Computed values

| formula | symmetry | system | functional | remark | theoretical band gap [eV] | experiment |
|---|---|---|---|---|---|---|
| rutile-type cobalt difluoride | - | (001)-plane biaxial strain: -4.5%, cell clamped out of plane | PBE | doubtful: the run may have ended in a false, metastable or unconverged electronic or spin state | 0.0 | - |
| PdCoNi2 | F-43m | - | PBE | - | 0.0 | - |
| β-GaAlO3 | C2/m | +2.4% biaxial strain in the (010) plane | HSE06@PBE | - | 4.5 | GaAlO3 (alloy, R-3c): band gap = 6.45 eV (film, XPS energy-loss onset) |
| C | Fd-3m | - | GW (G₀W₀@PBE) | - | 5.5 | band gap = 5.6 eV (diamond, 0 K) |
| AuBiP2O7 | C2 | - | PBEsol | - | 3.2 | - |
| SnSi4C5 | Imm2 | - | MS2 | - | 1.1 | - |
| LiNb2AgO6 | R32 | +2% uniaxial strain along [0001], other dimensions held | vdW-DF-cx | - | 1.3 | - |
| WPtSe4 | P2/m | - | r2SCAN | - | 0.0 | - |